Compound	Space group	System	Method	Remark	Result	experiment
CsCl-type RhIn	Pm-3m	-	revPBE	-	V/N 17.5 A^3/atom	volume 16.32 Å³/atom (diffraction)
ordered Mg0.5Zn0.5Se	R-3m	-	PBEsol	-	lattice parameter a 3.793 angstrom; cell parameter along the c axis 18.59 angstrom; mass density 5.326 g cm⁻³; average nearest-neighbor distance ⟨d_NN⟩ 2.664 angstrom	-
BAlN2	P3m1	-	PBEsol	-	V/N 8.2 A^3/atom	-
zinc-blende InP	F-43m	+1.5% biaxial strain in the (001) plane	vdW-DF-C09	-	V/N 26.3 A^3/atom	unstrained InP (F-43m): volume 25.41 Å³/atom (diffraction)
Sc2AlN3	I4/mmm	-	PBEsol on HSE06 bands + spin-orbit coupling	-	isotropic average of the electron mobility at room temperature 435.0 cm² V⁻¹ s⁻¹; μ_n (⊥ c, T = 300 K) 614.9 cm² V⁻¹ s⁻¹; μ_e,∥c (300 K) 75.23 cm² V⁻¹ s⁻¹; electron mobility parallel to the applied stress at room temperature 75.23 cm² V⁻¹ s⁻¹; electron mobility μ_e at room temperature averaged over directions normal to the stress axis 614.9 cm² V⁻¹ s⁻¹; p-type carrier mobility at room temperature (orientational average) 257.3 cm² V⁻¹ s⁻¹	-
Rb2PtC2	P-3m1	(0001) biaxial strain, ε = +3%	PET-OMat-S (machine-learned potential)	-	V/N 28.8 A^3/atom	unstrained Rb2PtC2 (P-3m1): volume 26.08 Å³/atom (diffraction)
alpha-zirconium	-	uniaxial strain ε = +1.2% along [11-20]	PBEsol	doubtful	average Fermi velocity 2.914 10⁵ m/s	-
rock-salt magnesium oxide	-	-	PBEsol	-	bulk modulus K 161 GPa	bulk modulus 162 GPa (300 K)
Cu2ZnO3	P-3m1	-	SevenNet-l3i5 (machine-learned potential)	-	single-crystal elastic constant C11 225.2 GPa; single-crystal elastic constant C12 167.1 GPa; single-crystal elastic constant C13 127.5 GPa; single-crystal elastic constant C33 255.4 GPa; single-crystal elastic constant C44 -17.58 GPa	-
zinc-blende GaAs	F-43m	-	PBE0	-	calculated E_g 1.93 eV	band gap 1.4 eV (cubic, 298 K)
rorisite (CaFCl)	P4/nmm	at 6 GPa	GW (G₀W₀@PBEsol)	-	calculated lowest direct bandgap 8.589 eV	-
AlB2-type tantalum diboride	-	at 8 GPa	PET-OMAD-S (machine-learned potential)	-	V/N 8.8 A^3/atom	TaB2 (P6/mmm) at ambient pressure: volume 8.81 Å³/atom (diffraction)
vacancy-ordered double perovskite cesium hexachlorostannate	-	at 1.5 GPa	PBEsol	-	V/N 28.0 A^3/atom	Cs2SnCl6 (Fm-3m) at ambient pressure: volume 30.97 Å³/atom (diffraction)
zinc-blende boron phosphide	F-43m	uniaxial strain ε = +0.5% along [111]	LDA	-	calculated lowest direct bandgap 3.385 eV	BP (F-43m): smallest direct gap 4.25 eV (film, photo- and electroreflectance)
ε-zirconium dihydride	-	at 15 GPa	PBEsol	-	lattice parameter a 3.448 angstrom; cell parameter along the c axis 4.113 angstrom; mass density 6.334 g cm⁻³; average nearest-neighbor distance ⟨d_NN⟩ 2.007 angstrom; minimum first-shell coordination distance d_min of Zr 2.007 angstrom; largest Zr–ligand distance in the first coordination shell 2.007 angstrom	ZrH2 (I4/mmm) at ambient pressure: density 5.61 g/cm³ (298 K); ZrH2 (tetragonal, I4/mmm) at ambient pressure: a = 3.52, c = 4.45 Å
CsCl-type LaIn	Pm-3m	-	WC	-	density of states within about 0.2 eV of the Fermi energy 0.602 states/eV per atom; average Fermi velocity 3.295 10⁵ m/s	-